With LDA, we obtain for Cs<sub>4</sub>Pb<sub>2</sub>SnGeI<sub>12</sub> in No. 6 a mean atomic volume of 40 Å³/atom. Calculations on the (010) surface of löllingite (iron diarsenide) (film 12.0 angstroms in thickness) with PET-OMat-S (machine-learned potential) yield a γ<sub>surf</sub> of 1.1 J/m2. With LDA, we obtain for a 2D sheet of Sn<sub>3</sub>ZnO<sub>4</sub> in No. 25 (2 layers thick) a hole effective mass (harmonic mean over directions) of 0.719 m_e. With PET-OMat-S (machine-learned potential), we obtain for the (10-10) surface of CrMnSe2 in P-3m1 (9.9 Å film) (remark: not the ground state) a γ<sub>surf</sub> of 0.4 J/m2. Calculations on In<sub>4</sub>Ga<sub>2</sub>ScAlN<sub>8</sub> in No. 5 with GFN1-xTB (tight binding) yield a θ<sub>D</sub> from elastic constants of 332.7 K. Experiment gives bulk Ag2Te (P21/c) a band gap of 0.06 eV. With PBEsol, we obtain for a (001)-oriented monoclinic disilver telluride surface (film 11.4 angstroms in thickness) a calculated band gap E<sub>g</sub> of 0.0 eV. With PBEsol, we obtain for the Ge<sub>Si</sub> defect (11-fold site) in Ti<sub>2</sub>Pd<sub>3</sub>Si<sub>2</sub> in No. 160 (12.5% Ge doping) a lattice parameter a of 4.190 Å, a lattice constant c of 21.33 Å, an average of the 11 shortest interatomic distances from the doping site of 2.828 Å and a lattice volume change on a per-atom basis of 0.316 %. With rSCAN, we obtain for a (0001)-oriented LiAg<sub>2</sub> surface in No. 164 (film 13.7 angstroms in thickness) a WF of 4.0 eV. Calculations on Pt<sub>2</sub>CuAl<sub>6</sub> in No. 164 with PBE yield an electronic DOS in a window of about ±0.2 eV centered on the Fermi energy of 0.344 states/eV per atom. With r2SCAN, we obtain for RbSrCO3F in P-6m2 a calculated band gap E<sub>g</sub> of 4.8 eV. With MACE-MPA-0+D3(BJ) (machine-learned potential), we obtain for V substituting for Zr in ZrSnS4 in P-3m1 (1 in 4) a substitutional energy of 2.8 eV. Calculations on Sn<sub>3</sub>Si<sub>5</sub> in No. 146 with r2SCAN yield a theoretical density of 4.512 g/cm3, a mean distance to the closest neighbouring atom of 2.477 Å, a lattice parameter a of 10.06 Å, a lattice constant c of 6.248 Å and a mean interatomic distance between silicon and its 4 nearest neighbouring atoms of 2.519 Å. With r2SCAN+SOC, we obtain for the (100) surface of YRu2P2 in I4/mmm (6.0 Å film) (remark: doubtful: it includes the strain energy of another functional's geometry) a γ<sub>surf</sub> of 2.0 J/m2. Calculations on the (111) surface of L12 Fe3Pt in Pm-3m (6.5 Å film) with PBEsol yield a calculated band gap E<sub>g</sub> of 0.0 eV. With PBEsol, we obtain for TaWMo<sub>3</sub>P<sub>5</sub> in No. 156 (remark: doubtful: it includes the strain energy of another functional's geometry) a heat of formation of -0.7 eV/atom. Calculations on CaMnSi in P4/nmm with PBE (remark: doubtful: it includes the strain energy of another functional's geometry) yield a heat of formation of -0.4 eV/atom. With LDA, we obtain for the V<sub>Sn</sub><sup>×</sup> defect (site 1 of 2) in Sn<sub>3</sub>GeO<sub>8</sub> in No. 71 (supercell size: 24 atoms) a net spin magnetisation per cell of 3.929 Bohr magnetons and a maximum spin magnetic moment on a single atom of 0.506 Bohr magnetons. Measurements on GeSe (orthorhombic layered, Pnma) find an ionisation energy of 5.48 eV (XPS). With rev-vdW-DF2, we obtain for a 2D sheet of orthorhombic germanium(II) selenide (2 layers thick) an IP of 4.8 eV. Calculations on the V<sub>N</sub><sup>×</sup> defect (next to 1 Ge and 2 Si) in Ge<sub>3</sub>Si<sub>3</sub>N<sub>8</sub> in No. 174 (28-atom supercell, referenced to the pure elements) with PBE yield an energy of formation of 4.2 eV. With PBEsol, we obtain for NbTiN<sub>2</sub> in No. 164 an electronic DOS in a window of about ±0.2 eV centered on the Fermi energy of 0.689 states/eV per atom and a mean Fermi speed of 3.030 10⁵ m/s. With PBEsol, we obtain for a (100)-oriented CoFe surface in No. 65 (film 8.3 angstroms in thickness) a spin polarization around the Fermi energy of -64.57 % and a maximum spin magnetic moment on a single atom of 2.865 Bohr magnetons. With PBE+D3(BJ), we obtain for a 2D sheet of Nb<sub>2</sub>WMoS<sub>8</sub> in No. 8 (2 layers thick) a WF of 6.0 eV. Calculations on the Ge<sub>Al</sub> defect (next to 6 Al and 6 V) in TiV<sub>3</sub>Al<sub>2</sub>C<sub>2</sub> in No. 156 (1 out of 8) with AM05 (remark: doubtful: it includes the strain energy of another functional's geometry) yield a substitutional energy of -0.1 eV. With PBEsol, we obtain for the Mo<sub>i</sub><sup>×</sup> defect in Mo<sub>2</sub>S<sub>3</sub>Se in No. 156 (supercell size: 24 atoms) (remark: doubtful: the moment doesn't fit the electron count, so bands are partly filled on this k-mesh) a calculated E<sub>gap</sub> (HOMO-LUMO) of 0.000 eV. Measurements on PdSe2 (Pbca) find a volume of 21.20 Å³/atom (diffraction). With SevenNet-0 (machine-learned potential), we obtain for PdSe2 in Pa-3 a mean atomic volume of 20 Å³/atom. With r2SCAN, we obtain for a (010)-oriented Cd<sub>3</sub>ZnO<sub>4</sub> surface in No. 12 (film 4.9 angstroms in thickness) a γ<sub>surf</sub> of 1.5 J/m2. With PET-OMat-S+D3(BJ) (machine-learned potential), we obtain for Si<sub>2</sub>AsP in No. 8 a bulk modulus B of 35 GPa. Calculations on the (11-20) surface of VNbN2 in P3m1 (9.3 Å film) with PBE yield a mean distance to the closest neighbouring atom of 1.898 Å, a separation of the film's two opposite outermost atomic planes of 7.916 Å and a shortest nearest-neighbor distance of 1.827 Å. Calculations on γ-CuTi-type ZrAg with optB86b-vdW yield an electronic DOS in a window of about ±0.4 eV centered on the Fermi energy of 0.567 states/eV per atom. Calculations on the Al<sub>i</sub><sup>×</sup> defect in B3 aluminum monophosphide (supercell size: 54 atoms) with PBE (remark: doubtful: the moment doesn't fit the electron count, so bands are partly filled on this k-mesh) yield a net spin magnetisation per cell of 0.550 Bohr magnetons and a maximum spin magnetic moment on a single atom of 0.012 Bohr magnetons. Calculations on a 2D sheet of orthorhombic germanium(II) sulfide in No. 62 (2 layers thick) with rev-vdW-DF2 yield an effective mass of electrons of 1.32 m_e. Calculations on a (11-20)-oriented Cd<sub>3</sub>SeTe<sub>2</sub> surface in No. 156 (film 4.6 angstroms in thickness) with revPBE+D3 (remark: doubtful: it includes the strain energy of another functional's geometry) yield a γ<sub>surf</sub> of 0.4 J/m2.